First-principles data

Formula & Theory & Largest local spin magnetic moment μ_spin [Bohr magnetons] & experiment \\
\hline
breathing pyrochlore CuInCr4S8 & vdW-DF-cx & 3.028 & ordered moment = 2.54 μB (A-site ordered spinel (breathing pyrochlore), for Cr, 2 K, powder neutron diffraction) \\